Calculated properties

Compound  Symmetry  Case  Method  Volume [Å³ per atom]  measured
HgSe  P42/mnm  -  mBEEF  31  HgSe (F-43m): volume 28.07 Å³/atom (diffraction)
PdS2Cl6  P-1  at 4 GPa  rVV10  22  -
monoclinic V4CrFe3  C2  -  MACE-MPA-0 (machine-learned potential)  12  -
TaPt2Ni  I4/mmm  -  r2SCAN  14  -
LuAs2O4Cl  P4/mmm  -  r2SCAN+D3(BJ)-ATM  14  -
tetragonal TaHfRu6  P4/mmm  -  HISS+SOC  14  -
orthorhombic Sc2ZrRu3Si3  Amm2  -  PBEsol  15  -
YRh2NiB  P4/mmm  -  HSE06  14  -